Simulation summary

[PET-OMAD-S (machine-learned potential)] Na3LiCr2O8 (Amm2): volume per atom = 13.2 Å^3/atom
[r²SCAN] Sc2YInAl2N6 (P1): volume per atom = 13.5 Å^3/atom
[r²SCAN] NiRu3GeSi (Pmn21): volume per atom = 12.9 Å^3/atom
[MACE-MPA-0+D3(BJ) (machine-learned potential)] CsRbAs2O4 (Pmc21): volume per atom = 21.2 Å^3/atom
[PBE+D3(BJ)] Bi2InSbTe6 (Pm): volume per atom = 32.2 Å^3/atom
[PBE] ordered In0.5Ga0.5Sb (Pmn21): volume per atom = 33.0 Å^3/atom
[SevenNet-0 (machine-learned potential)] BaPbS2 (R-3m): volume per atom = 30.3 Å^3/atom
[PBEsol] silver indium telluride (P-4m2): volume per atom = 33.0 Å^3/atom [measured: AgInTe2 (I-42d): volume = 33.02 Å³/atom (diffraction)]
[r²SCAN] HfZr2Si3O12 (P2): volume per atom = 15.5 Å^3/atom
[PBEsol] B3 aluminum phosphide: volume per atom = 20.5 Å^3/atom
[MACE-MPA-0 (machine-learned potential)] bismuth-I: volume per atom = 37.0 Å^3/atom [measured: volume = 34.99 Å³/atom (4 K, diffraction)]
[LDA] Ta2NbW5C2N6 (I4mm): volume per atom = 10.2 Å^3/atom
[PET-OMat-S+D3(BJ) (machine-learned potential)] AlOCl (Pmmn): volume per atom = 14.9 Å^3/atom [measured: volume = 16.71 Å³/atom (diffraction)]
[r²SCAN] LiRh2As (Fm-3m): volume per atom = 12.7 Å^3/atom
[MACE-MPA-0 (machine-learned potential)] zinc-blende ZnS (F-43m): volume per atom = 20.2 Å^3/atom [measured: volume = 19.84 Å³/atom (diffraction)]
[Stillinger-Weber (force field)] Hg3STe2 (P3m1): volume per atom = 30.5 Å^3/atom
[GFN1-xTB (tight binding)] ordered Sn0.375Si0.125Ge0.5 (Fmm2): volume per atom = 26.2 Å^3/atom
[PBE] magnesium oxide: volume per atom = 9.6 Å^3/atom [measured: volume = 9.31 Å³/atom (296 K, diffraction)]
[LDA] Li12Cl9IBr2 (C2/m): volume per atom = 17.0 Å^3/atom
[PBE+D3(BJ)] ordered Ga1.5Al0.5O3 (R3): volume per atom = 9.6 Å^3/atom
[PBE] SnGe2 (C2/m): volume per atom = 27.9 Å^3/atom
[PET-OMat-S+D3(BJ) (machine-learned potential)] titanium dioxide-II (Pbcn): volume per atom = 10.3 Å^3/atom [measured: TiO2 (P42/mnm): volume = 10.40 Å³/atom (diffraction)]
[RPBE] Ta2MoN3 (R32): volume per atom = 10.8 Å^3/atom
[LDA] NaBa3SbO6 (R-3c): volume per atom = 16.1 Å^3/atom